First-principles data

We ran DFT (r2SCAN) on TiCoCu4 in F-43m (remark: doubtful) and found that its heat of formation is 0.0 eV atom⁻¹. We ran DFT (PBEsol) on trigonal BaPb2Te3 in P-3m1 (+1% equibiaxial strain in (0001), other strain components zero) and found that its reciprocal of the direction-averaged inverse hole effective mass is 0.281 m_e, its median of the optical transition energies is 2.759 eV, its strain energy per atom is 1.745 meV per atom and its mean biaxial stress (tension positive) is 0.820 GPa. When ZrTiPd2Cu2Al2 in P-4m2 is calculated with r²SCAN-L, the heat of formation is -0.5 eV atom⁻¹. We ran DFT (PBEsol) on trigonal YGeTaO6 in P312 and found that its ε(0) is 21. When tetragonal AgCuAl2S4 in I-42m (under 15 GPa pressure) is calculated with hybrid DFT (HSE06), the calculated band gap is 3.0 eV. We ran WC on tetragonal SrTe3 in P-421m and found that its effective mass of electrons is 0.33 m_e. We ran DFT (r2SCAN) on rhombohedral Cd5Hg2S7 in R3m (constrained to the Cd5Hg2Se7 lattice) and found that its calculated lowest direct bandgap is 0.530 eV. We ran DFT (PBEsol) on monoclinic Co6PtNi in C2/m (-1.2% uniaxial strain parallel to [100]) and found that its maximum first-shell Ni–neighbour separation r_max is 2.476 Å and its ⟨ε_⊥⟩ is 0.398 %. When ScInS2 in P63/mmc is calculated with PET-OMAD-S (machine-learned potential), the C44 is 28.33 GPa, the Voigt-Reuss-Hill Poisson ratio ν_VRH is 0.257, the longitudinal wave velocity of the polycrystalline aggregate is 4.650 km s⁻¹, the polycrystalline transverse sound velocity is 2.661 km s⁻¹ and the Θ_D (elastic) is 316.9 K. We ran PET-OMat-S (machine-learned potential) on trigonal Ag3Ir2Co5 in P3m1 and found that its heat of formation is 0.2 eV atom⁻¹. When tetragonal AgIn2PSe2 in I-4m2 is calculated with sX-LDA, the calculated lowest direct bandgap is 0.626 eV. When monoclinic MgCd2Te3 in C2 (+4.5% shear deformation between [100] and [010]) is calculated with HISS+SOC, the calculated lowest direct bandgap is 1.771 eV and the reciprocal of the direction-averaged inverse hole effective mass is 0.377 m_e. We ran TM on rhombohedral Ni3Se4 (trinickel tetraselenide) in R-3m (remark: doubtful: it includes the strain energy of another functional's geometry) and found that its heat of formation is -0.2 eV atom⁻¹. When monoclinic Nb3Cr in C2/m is calculated with SevenNet-l3i5 (machine-learned potential) (remark: doubtful: it relaxed to a cell whose proportions differ from the given one's by over 8%), the heat of formation is 0.1 eV atom⁻¹. When Rb2MgMnF6 in P4/mmm (+1% biaxial strain in the (001) plane) is calculated with PBEsol+DMFT (remark: not the ground state), the max. long-lived d moment (PM state) is 4.919 μB and the largest equal-time local magnetic moment of any d shell is 4.927 μB. When monoclinic Ta2IrNi8 in C2/m ((001) in-plane biaxial strain of +1.5%) is calculated with DFT (r2SCAN), the density of states N(E) averaged over approximately E_F ± 0.4 eV is 0.981 states/eV per atom, the strain energy per atom is 6.139 meV per atom and the mean biaxial stress (tension positive) is 5.332 GPa. When cubic AgSbF6 (silver hexafluoroantimonate(V)) in Fm-3m is calculated with SCAN+rVV10, the effective mass of electrons is 0.58 m_e. We ran PET-OMAD-S+D3(BJ) (machine-learned potential) on monoclinic C8H20Cl4Se2Sn in P21/c (under 2 GPa pressure) and found that its volume per atom is 10 Å3/atom. Experiment gives C8H20Cl4Se2Sn (P21/c) at ambient pressure a volume of 11.92 Å³/atom (120 K, diffraction). When cubic ZrAg2Ga in Fm-3m is calculated with MACE-MPA-0 (machine-learned potential), the volume per atom is 18 Å3/atom. We ran DFT (LDA) on orthorhombic Sr2Al2O5 in Immm and found that its reciprocal of the direction-averaged inverse hole effective mass is 1.641 m_e. When C7H9NO2Se in P1 (+2.4% uniaxial strain along [001]) is calculated with rVV10, the strain energy per atom is 0.537 meV per atom and the axial stress under uniaxial loading (tensile positive) is 0.682 GPa. When trigonal ordered Ga0.5Al0.5P in P3m1 (+2% equibiaxial strain in (0001), other strain components zero) is calculated with PET-MAD-S 1.6 (machine-learned potential), the strain energy per atom is 9.968 meV per atom and the mean biaxial stress (tension positive) is 3.754 GPa. We ran DFT (r2SCAN) on monoclinic NaAuCl4 in C2/c and found that its effective mass of electrons is 1.41 m_e. When orthorhombic PtIrCu2Al2 in Fmm2 is calculated with r²SCAN-L, the heat of formation is -0.2 eV atom⁻¹.